Computed values

Within r2SCAN+rVV10, TiCo7 (Fm-3m) (remark: doubtful) is found to have a formation energy per atom of -0.08 eV per atom.
B3P2Sb (No. 156) (-0.5% (0001) biaxial strain) was studied in GGA-PBEsol (remark: without LO-TO splitting), where its highest Γ-point phonon frequency equals 798 cm-1.
Within optB88-vdW, ordered Cs0.5K0.5HS (No. 6) (+1% (100) biaxial strain) is found to have an average volume per atom of 27.1 Å³/atom.
Within GGA-PBEsol, SrAu2GaSn (No. 44) is found to have a Debye temperature (elastic) of 172.8 K.
Within PET-OMat-S (machine-learned potential), MgMo2Si2 (No. 127) is found to have a c44 of 106.4 GPa, a Hill-averaged Poisson ratio of 0.255, a longitudinal wave velocity of the polycrystalline aggregate of 7.020 km/s, a polycrystalline shear wave velocity of 4.026 km/s and a Debye temperature (elastic) of 542.3 K.
Within LDA, AuCuSb (No. 216) is found to have an electronic DOS in a window of about ±0.2 eV centered on the Fermi energy of 0.325 states/eV per atom and an average v_F of 9.726 10⁵ m/s.
Rh2CuIn3 (No. 65) was studied in HISS, where its average volume per atom equals 16.4 Å³/atom.
AgCdAsS4 (No. 82) was studied in BEEF-vdW, where its electron effective mass m* equals 0.25 m_e.
Within mBEEF, LiLaAg2 (No. 166) is found to have an average volume per atom of 23.2 Å³/atom.
Within r²SCAN, NbFePt2 (P4/mmm) is found to have an average volume per atom of 14.9 Å³/atom.
Ca2V2O7 (calcium pyrovanadate) (No. 2) was studied in r²SCAN, where its formation energy per atom equals -3.02 eV per atom. In the lab, it shows a formation enthalpy of -3083 kJ/mol (298 K, Kubaschewski's thermochemical tables).
ordered Zn0.25Cd0.5Hg0.25Se (No. 8) was studied in LDA, where its average volume per atom equals 26.1 Å³/atom.
Within GGA-PBEsol, In2GaAl2P5 (I-4m2) is found to have a directionally averaged hole effective mass (harmonic mean) of 0.243 m_e, a VRH shear modulus G of 40.48 GPa, a polycrystalline Young's modulus (Hill) of 103.5 GPa, a c11 of 140.4 GPa and a c12 of 33.95 GPa.
Sc4CuAgGa6 (No. 42) was studied in MACE-MPA-0 (machine-learned potential), where its formation energy per atom equals -0.53 eV per atom.
Within HSE06, Sn2GeSi5 (Cmm2) is found to have a theoretical E_gap of 0.70 eV.
Within LDA, HfZrCB (No. 123) is found to have a bulk elastic modulus of 217 GPa.